DFT results

WMoS3Se, sheet | PBEsol (remark: doubtful) | electron affinity 4.1 eV
AlB$_7$N$_6$Sb$_2$ [#6] | PBEsol+D3(BJ) | computed band gap 0.0 eV
TaNb3P4 [C2], -3% biaxial strain in the (010) plane | PBEsol | energy relative to the unstrained cell 36.40 meV/atom | mean in-plane stress, positive in tension -12.73 GPa
Ni$_3$Zn$_3$Ge$_2$ [#25], +2.25% shear strain between [001] and [010] | r2SCAN+rVV10 | density of states within about 0.2 eV of the Fermi level 0.369 states/eV per atom | energy relative to the unstrained cell 0.989 meV/atom | shear stress 1.126 GPa
ZrTiO$_2$S$_2$ [#65] | PBEsol | formation energy -2.2 eV/atom
FeCo7 [P4/mmm], -0.5% uniaxial strain along [100] | PBEsol | volume 10 Å³/atom
BaMgSi [P4/nmm] | r2SCAN | volume 28 Å³/atom [measured: volume = 27.88 Å³/atom (diffraction)]
Hf$_3$ZrCN$_3$ [#25], -3% biaxial strain in the (001) plane | PBE | density of states within about 0.2 eV of the Fermi level 0.264 states/eV per atom | energy relative to the unstrained cell 38.44 meV/atom | mean in-plane stress, positive in tension -17.96 GPa
ZnV$_2$O$_6$ [#5], +1.5% biaxial strain in the (001) plane | MACE-MPA-0 (machine-learned potential) | energy relative to the unstrained cell 1.978 meV/atom | mean in-plane stress, positive in tension 1.406 GPa
Ca₂AuN [Fm-3m, no. 225], pressurized to 5 GPa | r2SCAN | hole mass (harmonic mean over directions) 0.245 m_e
α-NaFeO2-type KBiS$_2$ | HSE06@PBE | computed band gap 2.1 eV [measured: band gap = 1.55 eV (powder, diffuse reflectance)]
Sr$_2$HfSnO$_6$ [#225] | r2SCAN+rVV10 | formation energy -3.1 eV/atom